[AM05] cubic Ti3Sn (Pm-3m) (remark: doubtful): mean Fermi velocity = 1.902 10⁵ m/s
[PET-OMat-S (machine-learned potential)] orthorhombic Y2MoO6 (Ccce) (remark: without LO-TO splitting): highest zone-center phonon frequency = 797 cm-1
[HSE12] orthorhombic PdRh3Ni4As2P2 (Amm2): density of states within about 0.4 eV of the Fermi level = 0.230 states/eV per atom
[HSE03] tetragonal HfZrIr2Co2In2 (P-4m2), (001)-plane biaxial strain: -0.8%: density of states within about 0.2 eV of the Fermi level = 0.275 states/eV per atom, spin polarisation near the Fermi level = 79.99 %, largest spin moment on one atom = 1.622 μB
[PET-OMat-S (machine-learned potential)] orthorhombic V3PbC (Cmcm), external pressure of 4 GPa: volume = 14 Å³/atom
[revM11] triclinic C11H12FAtN4O3 (P1): calculated smallest direct gap = 9.402 eV
[DFT-PBEsol] trigonal RbIrSbO6 (P312), +5.4% shear, axes [11-20] and [0001] (remark: doubtful): energy relative to the unstrained cell = 1.685 meV/atom, shear stress = 0.567 GPa
[SevenNet-0 (machine-learned potential)] rhombohedral Ca3CdO4 (R-3m) (remark: without LO-TO splitting): highest zone-center phonon frequency = 477 cm-1
[DFT-r2SCAN] tetragonal ScPt2Cd (P4/mmm) (remark: doubtful: differences from other cells or methods may come from unequal k-meshes, smearings or other settings): shear modulus (Hill average) = 44.73 GPa, Young's modulus (Hill average) = 122.5 GPa, elastic constant C11 = 193.5 GPa, elastic constant C12 = 117.4 GPa, elastic constant C13 = 145.8 GPa, elastic constant C33 = 218.5 GPa
[DFT-PBEsol] hexagonal La2GaAl2Sb (P-6m2): density of states within about 0.2 eV of the Fermi level = 0.249 states/eV per atom
[HSE06+D3(BJ)] triclinic C4H12F4O2Se2Sn2 (P-1), external pressure of 1.5 GPa: calculated band gap = 4.7 eV
[rVV10] monoclinic C14H20AgF12N2O2 (P2/c): formation energy = -0.7 eV/atom
[DFT-PBEsol] hexagonal Mg2ZnBN3 (P63/mmc) (remark: doubtful): mean electronic relative permittivity = 5.062, long-wavelength refractive index (mean over directions) = 2.250
[DFT-r2SCAN] monoclinic Cs2NiRhS4 (P2/c), -2% [010] uniaxial strain: volume = 22 Å³/atom
[DFT-PBEsol] tetragonal Ni5PbSi (P4/mmm): density of states within about 0.2 eV of the Fermi level = 0.249 states/eV per atom
[HSEsol] orthorhombic CrMnAs2 (Pmn21), (100)-plane biaxial strain: +1% (remark: doubtful: it relaxed to a cell whose proportions differ from the given one's by over 8%): calculated band gap = 0.0 eV
[PET-OMat-S (machine-learned potential)] tetragonal Ti2Fe2RhPdAl2 (P-4m2): lowest optical phonon at the zone centre (negative if imaginary) = 139.0 cm⁻¹
[DFT-HSE06] In2SiSTe2 (P3m1): volume = 27 Å³/atom
[HSE06+D3] monoclinic C10H5F5Fe (P21/m), external pressure of 3 GPa: volume = 9 Å³/atom; vs observed: C10H5F5Fe (P21/m) at ambient pressure: volume 10.81 Å³/atom (100 K, diffraction)
[DFT-r2SCAN] orthorhombic Mn5Co6Al (Cmmm): density of states within about 0.4 eV of the Fermi level = 0.658 states/eV per atom, spin polarisation near the Fermi level = 64.10 %, largest spin moment on one atom = 2.998 μB
[rev-vdW-DF2] Sb4As2TeS3 (Cm), +0.8% uniaxial strain along [010]: density of states within about 0.2 eV of the Fermi level = 0.026 states/eV per atom, energy relative to the unstrained cell = 0.294 meV/atom, uniaxial stress, positive in tension = 0.471 GPa
[DFT-PBEsol] monoclinic ZrTaW2C4 (C2/m), external pressure of 3 GPa: density of states within about 0.2 eV of the Fermi level = 0.242 states/eV per atom
[DFT-PBEsol] rhombohedral Pb3ZnSe4 (R-3m): volume = 26 Å³/atom
[DFT-HSE06] tetragonal Sr2Ca2Sb2S (I4/mmm), +2.25% shear, axes [001] and [110]: mean electron effective mass = 0.28 m_e